First-principles data

zinc-blende ZnS in F-43m; GW (G0W0@PBE); calculated minimum vertical band gap 3.366 eV [measured: band gap 3.6 eV (β, 0 K)]
Mg1 Se2 Zn1 in R-3m, uniaxially strained by -3.6% along [0001], zero transverse strain; r2SCAN+rVV10; calculated minimum vertical band gap 1.100 eV
O1 Zn1, -1.6% isotropic strain within the (0001) plane; DFT (PBE); calculated minimum vertical band gap 0.713 eV [measured: unstrained O1 Zn1 (P63mc): band gap 3.37 eV (300 K)]
Ga1 N2 Y1 in P-4m2, -1% isotropic strain within the (001) plane; PBE0@PBE; calculated minimum vertical band gap 3.689 eV
zinc-blende InP in F-43m, +0.75% biaxial strain in the (111) plane; GW (G0W0@PBEsol); calculated minimum vertical band gap 1.042 eV [measured: unstrained InP (sphalerite, F-43m): band gap 1.35 eV (at Γ)]
rock-salt BaS in Fm-3m; HSE06@PBE; calculated minimum vertical band gap 3.159 eV [measured: smallest direct gap 3.94 eV (NaCl type, single crystal, 2 K, direct gap at X point)]
cubic SrCl2, biaxially strained by +3% in the (001) plane, cell otherwise fixed; HSE06@PBE; calculated minimum vertical band gap 6.650 eV [measured: unstrained SrCl2 (Fm-3m): band gap 7.5 eV (Cl K and L2)]
Al1 N1; DFT-LDA; calculated minimum vertical band gap 4.198 eV [measured: band gap 6.1 eV]